With PET-OMat-S (machine-learned potential), we obtain for monoclinic GeZn5 in C2/m, #12 (on the lattice of Pd5Ge) a lowest optical phonon at the zone centre (negative if imaginary) of -53.71 cm⁻¹.

Calculations on cubic Ir3V in Pm-3m, #221 (+3% uniaxial strain along [001]) with WC (remark: without LO-TO splitting) yield a top optical phonon of 184 cm⁻¹.

With PBEsol+DMFT, we obtain for tetragonal AlFeMn2 in P4/mmm, #123 (on the lattice of Mn2FeGa) a largest lasting moment of a d shell in the paramagnet of 1.968 μB and a largest instantaneous moment of a d shell of 2.657 μB.

Calculations on triclinic AlC2CsOS5 in P1, #1 with SevenNet-0 (machine-learned potential) yield a volume of 22.9 Å³ per atom.

Calculations on tetragonal PdPt2Sn in P4/mmm, #123 with SOGGA yield a density of states within about 0.4 eV of the Fermi level of 0.333 states/eV per atom.

Calculations on orthorhombic AgFrS in Cmcm, #63 with DFT (PBEsol) yield an energy of formation of -0.65 eV per atom.

With r2SCAN meta-GGA, we obtain for orthorhombic LaNaPbSeTe2 in Cmcm, #63 an energy of formation of -1.17 eV per atom.

Calculations on trigonal AlIn2N6Sc3 in P-3m1, #164 with TASK yield a mean electron mass of 0.63 electron masses.

With DFT (PBEsol), we obtain for cubic Mo4NbTi in F-43m, #216 a calculated band gap of 0.00 eV.

Calculations on rhombohedral InO2Sn in R-3m, #166 with HSE06 hybrid DFT (remark: doubtful: it includes the strain energy of another functional's geometry) yield an energy of formation of -1.21 eV per atom.

Calculations on hexagonal AlIrTi in P-62m, #189 with DFT-LDA yield a density of states within about 0.2 eV of the Fermi level of 0.447 states/eV per atom.

With HSE06 hybrid DFT, we obtain for hexagonal AsSc2 in P-62m, #189 a volume of 19.9 Å³ per atom.

Calculations on zinc-blende ZnSe in F-43m (-3% uniaxial strain along [001]) with Stillinger-Weber (force field) yield an energy relative to the unstrained cell of 3.906 meV/atom and a uniaxial stress, positive in tension of -1.811 GPa.

Calculations on monoclinic Hg3Mg2Se3Te3Zn in Cm, #8 with HISS yield a calculated band gap of 1.18 eV.

Calculations on tetragonal GaPdRuTi in I-4m2, #119 with PET-OMat-S (machine-learned potential) yield a volume of 14.6 Å³ per atom.

Calculations on triclinic ordered Ag2Sn0.75Ge0.25 in P1, #1 with DFT (PBEsol) yield a density of states within about 0.4 eV of the Fermi level of 0.327 states/eV per atom, a highest zone-centre vibration of the computed cell of 145.7 cm⁻¹ and an energy of mixing from Ag2Sn and Ag2Ge in the C2/m structure of 0.581 meV/atom.

Calculations on rhombohedral HfO3Pb in R3c, #161 with DD-r²SCANH yield a calculated band gap of 4.64 eV. Experimentally, HfO3Pb (perovskite, Pbam) has a band gap of 3.4 eV (optical measurement).

Calculations on rhombohedral ordered GaTe0.5Se0.5 in R3m, #160 (+3% biaxial strain in the (0001) plane) with DFT-LDA yield a calculated smallest direct gap of 0.497 eV. Experimentally, GaTe0.5Se0.5 (alloy, monoclinic, C2/m) has a band gap of 1.8 eV (nanostructure, photoluminescence).

Calculations on orthorhombic CdS2SeZn2 in C222, #21 (+0.5% biaxial strain in the (001) plane) with HSE06 hybrid DFT yield a longest distance from Cd to its first shell of neighbours of 2.576 Å and a strain normal to the (001) plane of -0.418 %.

Calculations on orthorhombic Pd2Pt in Cmcm, #63 with AM05 yield a calculated band gap of 0.00 eV.

Calculations on tetragonal AgEuFTe in P4/nmm, #129 with DFT (PBEsol) yield a lowest optical phonon at the zone centre (negative if imaginary) of 52.90 cm⁻¹.

Calculations on GaAl3P2Bi2 in R3m (+0.75% biaxial strain in the (0001) plane) with HSE03 yield a volume of 26.2 Å³ per atom.

With DFT-LDA, we obtain for W2Zr2S7Se in P3m1 (remark: doubtful: it includes the strain energy of another functional's geometry) an energy of formation of -1.13 eV per atom.

Calculations on Ag2In2Zr2Te5Se in Pm with AM05 (remark: doubtful: it includes the strain energy of another functional's geometry) yield an energy of formation of -0.54 eV per atom.